rev-vdW-DF2 predicts that ordered W₀.₅Mo₀.₅SSe (Pmc2₁) has a cell volume per atom of 19.4 Å³ per atom.
r2SCAN predicts that Ti₂NbMoC₄ (R-3m) has a cell volume per atom of 10.4 Å³ per atom.
PBEsol gives PdAuIn₂ (P-3m1) a cell volume per atom of 20.8 Å³ per atom.
MS-PBEl predicts that cubic perovskite PrAlO₃ has a cell volume per atom of 10.7 Å³ per atom. Experiment gives PrAlO3 (R-3c) a volume of 10.78 Å³/atom (diffraction).
PET-OMat-S (machine-learned potential) gives ordered In₀.₇₅Ga₀.₂₅P₀.₇₅Sb₀.₂₅ (Amm2) a cell volume per atom of 27.3 Å³ per atom.
PBEsol predicts that Y2Ag2Ga3 (C2/m) has a cell volume per atom of 19.5 Å³ per atom.
r2SCAN predicts that YPSe (P21/m) has a cell volume per atom of 21.3 Å³ per atom.
MACE-MPA-0+D3(BJ) (machine-learned potential) predicts that CaZn₃Ta₄N₄O₈ (P-42m) has a cell volume per atom of 11.7 Å³ per atom.
PBEsol predicts that Hf₃Cr₂N₅ (I4/mmm) has a cell volume per atom of 10.5 Å³ per atom.
HSE06 predicts that ordered Hf₂.₅Zr₀.₅PAs (Amm2) has a cell volume per atom of 19.5 Å³ per atom.
PBEsol gives DyCu2Si2 (I4/mmm) a cell volume per atom of 15.3 Å³ per atom.
PBEsol predicts that ordered CuIn₀.₅Al₀.₅SSe (C2) has a cell volume per atom of 21.0 Å³ per atom.